Calculated properties

When smithsonite (ZnCO3) (space group R-3c) is calculated with optB88-vdW, the isotropic shear modulus is 53.7 GPa, the isotropic Young's modulus is 141 GPa, the isotropic Poisson's ratio is 0.313, the elastic constant C11 is 246 GPa, the elastic constant C12 is 109 GPa and the elastic constant C13 is 77.4 GPa. We ran optB88-vdW on gamma-CuI and found that its lattice constant a is 6.071 Å. In the lab, it shows a = 6.05 Å (zincblende, 298 K). We ran RPBE on beta-NaFeO2-type LiInS2 and found that its formation energy is -0.92 eV per atom. When Ca3Cr2Si3O12 (space group Ia-3d) is calculated with BEEF-vdW, the isotropic shear modulus is 85.1 GPa, the isotropic Young's modulus is 212 GPa, the isotropic Poisson's ratio is 0.245, the elastic constant C11 is 270 GPa, the elastic constant C12 is 73.1 GPa and the elastic constant C13 is 73.1 GPa. In experiments on it, the shear modulus is 92 GPa (uvarovite garnet), the C11 is 304 GPa (uvarovite, garnet, single crystal, 298 K) and the C12 is 91 GPa (uvarovite, garnet, single crystal, 298 K). We ran BLYP on Pr2Te4O11 (space group C2/c) and found that its lattice constant a is 13.102 Å, its lattice constant b is 5.420 Å, its lattice constant c is 17.250 Å and its cell angle β is 103.24 degrees. We ran HSEsol on marcasite-type CrSb2 and found that its theoretical band gap is 0.00 eV. As measured, CrSb2 (Pnnm) has a band gap of 0.14 eV (200 to 260 K, thermal gap, resistivity versus temperature). When ZrS3 (space group P21/m) is calculated with revPBE+D3 (remark: without LO-TO splitting), the highest zone-center phonon is 512 cm⁻¹. In the lab, it shows a highest zone-centre phonon of 530 cm⁻¹ (298 K, Ag mode, Raman). When NaYbS2 (space group R-3m) is calculated with HSE06, the spin moment of Yb is 0.97 μB. When gillespite (BaFeSi4O10) is calculated with r2SCAN+D3 (remark: D3 may have made this false), the formation energy is -2.91 eV per atom. We ran PBE+D3 on wurtzite CdS (space group P63mc) (remark: without LO-TO splitting) and found that its highest zone-center phonon is 294 cm⁻¹. Experimentally, CdS (F-43m) has a highest zone-centre phonon of 246 cm⁻¹ (film, 4.1 nm, 100 K, in situ resonant Raman). When Pd is calculated with rVV10, the isotropic shear modulus is 43.7 GPa, the isotropic Young's modulus is 120 GPa, the isotropic Poisson's ratio is 0.374, the elastic constant C11 is 188 GPa, the elastic constant C12 is 144 GPa and the elastic constant C13 is 144 GPa. In the lab, it shows a shear modulus of 50 GPa, a Young's modulus of 117 GPa (99.5% purity), a Poisson's ratio of 0.393 (polycrystal, 291 K, cast), a C11 of 226.1 GPa (single crystal, 300 K) and a C12 of 173 GPa (single crystal, 298 K). When L12 FePt3 (space group Pm-3m) is calculated with r2SCAN+D4, the formation energy is -0.29 eV per atom. As measured, FePt3 (Pm-3m) has a formation enthalpy of -82.78 kJ/mol (high-temperature direct synthesis calorimetry). When MgTa2O6 (space group P42/mnm) is calculated with HSE06, the theoretical band gap is 4.46 eV. Experiment gives it a band gap of 4.28 eV (absorption edge in optical transmission). When pyrochlore Y2Ti2O7 (geometry optimized with r2SCAN) is calculated with HSE06, the theoretical band gap is 4.50 eV. We ran r2SCAN+D4 on Ti3GeC2 (space group P63/mmc) and found that its volume is 12.2 Å³ per atom. We ran mBJ on Li2PbGeS4 (space group I-42m) (geometry optimized with r2SCAN) and found that its theoretical band gap is 3.01 eV. Experimentally, it has a band gap of 2.41 eV (tetragonal). When CsLiSO4 (space group Pnma) is calculated with HSEsol, the lattice constant a is 8.629 Å, the lattice constant b is 5.413 Å and the lattice constant c is 9.498 Å. Measurements on it find a = 8.809, b = 5.449, c = 9.444 Å (diffraction, on the paper's own axes). We ran BLYP on tetragonal TlInTe2 and found that its volume is 39.6 Å³ per atom. Experiment gives TlInTe2 (I4/mcm) a volume of 32.38 Å³/atom (diffraction). We ran evGW0 on chalcopyrite AgAlS2 (space group I-42d) (on the r2SCAN structure) and found that its theoretical least direct gap is 3.64 eV. When it is measured, the band gap is 3.13 eV (single crystal, room-temperature gap). We ran B3LYP on defect chalcopyrite HgIn2Te4 (space group I-4) (on the r2SCAN+rVV10 structure) and found that its theoretical band gap is 1.55 eV. When HgIn2Te4 (I-4) is measured, the band gap is 0.86 eV (defect chalcopyrite, 298 K, structure assignment uncertain). When double perovskite Ba2MgWO6 is calculated with r2SCAN+D4, the volume is 13.2 Å³ per atom. As measured, it has a volume of 13.35 Å³/atom (diffraction). We ran GGA-PBEsol on ferberite (FeWO4) and found that its lattice constant a is 4.646 Å, its lattice constant b is 5.647 Å, its lattice constant c is 4.918 Å and its cell angle β is 89.33 degrees. Experimentally, it has a = 4.742, b = 5.716, c = 4.971 Å (single crystal, 300 K, single-crystal XRD, on the paper's own axes). When B32 LiIn is calculated with r2SCANh, the isotropic shear modulus is 23.0 GPa, the isotropic Young's modulus is 58.3 GPa, the isotropic Poisson's ratio is 0.269, the elastic constant C11 is 54.2 GPa, the elastic constant C12 is 36.0 GPa and the elastic constant C13 is 36.0 GPa. As measured, it has a C11 of 55.89 GPa (single crystal, 293 K, ultrasonic) and a C12 of 41.69 GPa (single crystal, 293 K, ultrasonic). When tausonite (SrTiO3) is calculated with MS2, the isotropic shear modulus is 121 GPa, the isotropic Young's modulus is 299 GPa, the isotropic Poisson's ratio is 0.235, the elastic constant C11 is 351 GPa, the elastic constant C12 is 106 GPa and the elastic constant C13 is 106 GPa. Experimentally, SrTiO3 (Pm-3m) has a shear modulus of 116.8 GPa, a Young's modulus of 267 GPa, a Poisson's ratio of 0.237, a C11 of 316 GPa (cubic, single crystal, 298 K, adiabatic) and a C12 of 103 GPa (cubic perovskite, 298 K). When LaCoGe3 (space group I4mm) is calculated with r²SCAN, the cohesive energy is 4.62 eV per atom. When V2AlC MAX phase (space group P63/mmc) is calculated with rVV10, the lattice constant a is 2.913 Å and the lattice constant c is 13.165 Å. Experiment gives it a = 2.91, c = 13.14 Å (powder, XRD). When Ba2ZnV2O8 (space group P21/c) is calculated with optB86b-vdW, the volume is 15.1 Å³ per atom. When Ba2ZnV2O8 (P21/c) is measured, the volume is 15.12 Å³/atom (diffraction). When spinel Yb2CdS4 is calculated with BLYP, the theoretical band gap is 0.00 eV. When it is measured, the optical gap is 2.5 eV (spinel, approximate, optical absorption). We ran HSE06+D3 on CeVO4 (space group I41/amd) and found that its isotropic shear modulus is 39.7 GPa, its isotropic Young's modulus is 108 GPa, its isotropic Poisson's ratio is 0.358, its elastic constant C11 is 225 GPa, its elastic constant C12 is 40.4 GPa and its elastic constant C13 is 82.0 GPa. We ran PBE0 on orthorhombic Sb2Se3 (space group Pnma) (based on the r²SCAN-rVV10 crystal structure) and found that its theoretical least direct gap is 1.98 eV. As measured, Sb2Se3 (Pnma) has a smallest direct gap of 1.17 eV (orthorhombic, 298 K). When L12 Zr3Al is calculated with LAK, the elastic constant C33 is 133 GPa, the elastic constant C44 is 72.1 GPa and the elastic constant C66 is 72.1 GPa. When orthorhombic EuF3 is calculated with HSE06+D3, the theoretical band gap is 5.06 eV.